| Crystal | Space group | Case | Functional | Result | lab value |
|---|---|---|---|---|---|
| AuCu3-type ScIn₃ | - | -3.6% uniaxial strain along [111], other dimensions held | PET-OMat-S (machine-learned potential) | lowest Γ-point phonon frequency excluding acoustic modes (imaginary reported as negative) 88.89 cm⁻¹ | - |
| BaTiO3 | Amm2 | -2.4% biaxial strain in the (001) plane | GGA-PBEsol | lowest Γ-point phonon frequency excluding acoustic modes (imaginary reported as negative) 170.1 cm⁻¹; average ε_∞ 6.062; zero-frequency electronic refractive index (directional average) 2.462 | unstrained BaTiO3 (orthorhombic, Amm2): refractive index = 2.395 (at 589 nm, least principal value); unstrained BaTiO3 (tetragonal perovskite, P4mm): electronic permittivity = 5.3 (single crystal, ellipsometry) |
| orthorhombic Hg₃SiTe | Pmmm | - | LDA | lowest Γ-point phonon frequency excluding acoustic modes (imaginary reported as negative) 26.48 cm⁻¹ | - |
| Sr2CdGeO5 | Pmm2 | - | MACE-MPA-0 (machine-learned potential) | lowest Γ-point phonon frequency excluding acoustic modes (imaginary reported as negative) -254.8 cm⁻¹ | - |
| AlB2-type hafnium diboride | - | +1.6% uniaxial strain along [0001] | MACE-MPA-0 (machine-learned potential) | lowest Γ-point phonon frequency excluding acoustic modes (imaginary reported as negative) 352.9 cm⁻¹ | - |
| rhombohedral ZnHgTe₂ | R3m | - | Stillinger-Weber (force field) | lowest Γ-point phonon frequency excluding acoustic modes (imaginary reported as negative) 45.26 cm⁻¹ | - |
| tetragonal In₂NAs | P-4m2 | - | PET-OMAD-S (machine-learned potential) | lowest Γ-point phonon frequency excluding acoustic modes (imaginary reported as negative) 77.83 cm⁻¹ | - |
| hexagonal Ca₂H₃PO₆ | P-62m | - | SevenNet-0 (machine-learned potential) | lowest Γ-point phonon frequency excluding acoustic modes (imaginary reported as negative) 98.45 cm⁻¹ | - |
| RbCd2AsS | I-4m2 | - | PET-OMAD-S (machine-learned potential) | lowest Γ-point phonon frequency excluding acoustic modes (imaginary reported as negative) 15.46 cm⁻¹ | - |
| trigonal Al₂GaSb₂As | P3m1 | - | PBE+D3(BJ) | lowest Γ-point phonon frequency excluding acoustic modes (imaginary reported as negative) 45.42 cm⁻¹ | - |
| TaWIr2 | P4/mmm | - | GGA-PBEsol | lowest Γ-point phonon frequency excluding acoustic modes (imaginary reported as negative) 101.1 cm⁻¹ | - |
| NaCl | P63/mmc | - | GGA-PBE | lowest Γ-point phonon frequency excluding acoustic modes (imaginary reported as negative) 83.08 cm⁻¹ | - |